Computed values

BiScO3 (Pnma), -3% uniaxial strain along [100]
functional: SevenNet-l3i5 (machine-learned potential)
strain-induced change in total energy: 6.406 meV/atom
longitudinal stress in uniaxial tension (+) or compression (−): -5.028 GPa

K2O6WZr (P4/mmm, tetragonal)
functional: PET-MAD-S 1.6 (machine-learned potential)
atomic volume: 13.3 Å³/atom

MnNi3Cr8O16 (Pmm2)
functional: PBE+U
magnetic moment: 0.11 Bohr magnetons per atom

Al2GaGeMn2 (P4mm, tetragonal), +1.6% biaxial strain in the (001) plane
functional: MACE-MPA-0 (machine-learned potential)
strain-induced change in total energy: 3.462 meV/atom
mean biaxial stress (tension positive): 2.229 GPa

BaSrZr2O6 (Amm2), +0.5% biaxial strain in the (001) plane
functional: GGA-PBEsol
maximum first-shell bond length around zirconium: 2.117 Å
strain perpendicular to the (001) plane: -0.382 %

monoclinic LiO2Y, -3.6% uniaxial strain along [010]
functional: PET-OMAD-S (machine-learned potential)
strain-induced change in total energy: 6.670 meV/atom
longitudinal stress in uniaxial tension (+) or compression (−): -4.556 GPa

MoNbSe8W2 (P3m1, trigonal)
functional: r²SCAN
electronic density of states near the Fermi level (within about 0.4 eV): 0.205 states/eV per atom

AlBNAs (Cm), on the lattice of AlBNP
functional: optB88-vdW
electronic density of states near the Fermi level (within about 0.2 eV): 0.134 states/eV per atom

HgSeSnTe (P4/mmm, tetragonal)
functional: PET-MAD-S 1.6 (machine-learned potential)
ΔEf: -0.23 eV atom⁻¹

ZB AsGa, +3% biaxial strain in the (001) plane
functional: revPBE
computed energy band gap: 0.00 eV
measured: unstrained AsGa (cubic, F-43m): band gap 1.4 eV (298 K)

BaCsI3 (Pnma, orthorhombic), on the lattice of CsPbI3
functional: GGA-PBEsol
nearest-neighbor distance averaged over all atoms: 3.397 Å
average of the 6 shortest interatomic distances from the Ba site: 3.350 Å

C2Cr3N (P-62m, hexagonal), +1.6% biaxial strain in the (0001) plane, other dimensions held
functional: AM05
remark: doubtful
computed energy band gap: 0.00 eV

SrGa2Zn2 (Imm2)
functional: PET-MAD-S 1.6 (machine-learned potential)
remark: without LO-TO splitting
maximum zone-center phonon frequency (no LO-TO splitting): 190 cm⁻¹

AuNiS2 (R-3m, rhombohedral)
functional: PET-OMat-S (machine-learned potential)
isotropic shear modulus μ (Hill approximation): 26.83 GPa
VRH-averaged elastic modulus E: 72.95 GPa
C11: 100.8 GPa
C12: 48.63 GPa
C13: 70.55 GPa
C33: 302.1 GPa

Fe3Si (Pm-3n), on the lattice of V3Si
functional: GGA-PBEsol
magnetic moment: 1.77 Bohr magnetons per atom
measured: unstrained Fe3Si (DO3, Fm-3m): saturation moment per atom 1.2 μB (extrapolated to 0 K)

diamond (C)
functional: GW (G0W0@PBE)
computed energy band gap: 5.53 eV
measured: band gap 5.5 eV (diamond, 300 K)

Co2FeNi (P4/mmm, tetragonal)
functional: GGA-PBE
atomic volume: 11.1 Å³/atom

ordered SnS0.5Se0.25Te0.25 (I-4m2, tetragonal), on the lattice of Ge4S2SeTe
functional: r²SCAN
computed energy band gap: 0.00 eV

Hf2SSe5Zr (P3m1, trigonal), +0.8% biaxial strain in the (0001) plane
functional: PBE+D3(BJ)
strain perpendicular to the (0001) plane: -0.316 %

FeMn3Ni12 (P4/mmm, tetragonal)
functional: MEAM (force field)
isotropic shear modulus μ (Hill approximation): 76.15 GPa
VRH-averaged elastic modulus E: 200.0 GPa
C11: 247.1 GPa
C12: 143.7 GPa
C13: 143.0 GPa
C33: 250.1 GPa

AsNi6P3Sc (P-6m2, hexagonal), +2.4% uniaxial strain along [0001]
functional: GGA-PBE
atomic volume: 12.7 Å³/atom

HfIr3Rh3As4 (Amm2), +1% biaxial strain in the (100) plane
functional: GGA-PBE
atomic volume: 16.0 Å³/atom

ordered Hf0.5Zr0.5SSe, sheet, +1% biaxial strain in its plane
functional: GGA-PBE
strain-induced change in total energy: 2.079 meV/atom
mean in-plane stress (σxx + σyy)/2 (negative in compression): 0.824 N/m

Ba3HfO9Ti2 (P4/mmm, tetragonal), +2% uniaxial strain along [001]
functional: rSCAN
hole eff. mass (directional harmonic avg.): 1.771 mₑ

Al4LaTi (P6/mmm, hexagonal), +4.5% uniaxial strain along [11-20], other dimensions held
functional: PW91
electronic density of states near the Fermi level (within about 0.2 eV): 0.695 states/eV per atom

AlCl3 (C2/m), -1.5% biaxial strain in the (001) plane
functional: PBE+D3(BJ)
atomic volume: 21.8 Å³/atom
measured: unstrained AlCl3 (C2/m): volume 22.09 Å³/atom (diffraction)

GeSSeZn (P-6m2, hexagonal), on the lattice of SnZnSSe
functional: HSEsol
remark: doubtful: the step to a band edge, which was taken from another method's bands, may not hold here
computed min. direct gap: 0.961 eV

BiCdSbSn (R3m, rhombohedral)
functional: GGA-PBEsol
electronic density of states near the Fermi level (within about 0.2 eV): 0.182 states/eV per atom

vacancy-ordered double perovskite Cl6Cs2Sn, +1.6% uniaxial strain along [001]
functional: GGA-PBEsol
remark: without LO-TO splitting
maximum zone-center phonon frequency (no LO-TO splitting): 294 cm⁻¹
measured: unstrained Cl6Cs2Sn (vacancy-ordered double perovskite, Fm-3m): highest zone-centre phonon 308 cm⁻¹ (powder, Raman spectroscopy)

Mg3S4Se2Zn3 (Cm, monoclinic)
functional: WC
remark: doubtful: it relaxed to a cell whose proportions differ from the given one's by over 8%
hole eff. mass (directional harmonic avg.): 0.514 mₑ

Au2BiInO4 (P-3m1, trigonal)
functional: MACE-MPA-0 (machine-learned potential)
C44: 21.29 GPa
ν_VRH: 0.373
speed of sound (longitudinal, polycrystalline): 3.639 km s⁻¹
vt (polycrystal): 1.637 km s⁻¹
elastic-constant Debye temperature TD: 213.6 K

ordered Cd0.5Hg0.5S0.5Se0.5 (R3m, rhombohedral), at 2 GPa
functional: GGA-PBEsol
min. optical phonon freq. at Γ (imag. as negative): 23.88 cm⁻¹